Computed values

Crystal & Space group & Case & Functional & Result & expt. \\
\hline
La-Pd-Sn compound LaPdSn2 & Cmcm & (001) facet, 9.3 Å thick film & HSE06 & calculated E_gap 0.0 eV & - \\
zirconium sulfide (ZrS2) & R-3m & two-dimensional structure, 2L & N12 & ionization energy 6.3 eV & ZrS2 (P-3m1): ionisation energy = 6.9 eV (single crystal, (001) face, photoemission threshold) \\
Sc-Ni-Al compound Sc2NiAl & P4/mmm & (110) facet, 6.8 Å thick film & SevenNet-0 (machine-learned potential) & surface formation energy 1.3 J/m^2 & - \\
Co-Cu-Al compound Co3Cu2Al8 & Cmmm & substitutional Rh on the Co site (8-fold site), substituted fraction x = 1/6 & r²SCAN & lattice parameter along the a axis 8.072 Å; unit cell dimension b 11.36 Å; length of lattice vector c 4.053 Å; average distance from the impurity site to the 8 nearest atoms 2.509 Å; ΔV/V (per-atom volumes) 1.401 % & - \\
Rb2LiCoCl6 & P-3m1 & (11-20) surface, 13.7 Å film & r²SCAN & surface formation energy 0.2 J/m^2 & - \\
Ta4V5WC5 & P3m1 & B substituting for C (site 1 of 5), 5% B & r²SCAN & lattice parameter along the a axis 3.010 Å; length of lattice vector c 23.42 Å; average distance from the impurity site to the 6 nearest atoms 2.114 Å; ΔV/V (per-atom volumes) 0.200 % & - \\
Ti-Sn compound Ti3Sn & Pm-3m & substitutional Sc on the Ti site, substituted fraction x = 1/24 & GGA-PBEsol & density of electronic states g(E) within roughly 0.4 eV on either side of the Fermi level 1.436 states/eV per atom & - \\
Sc2SbS & Pnma & (001) surface, 19.6 Å film & r²SCAN & surface formation energy 1.5 J/m^2 & - \\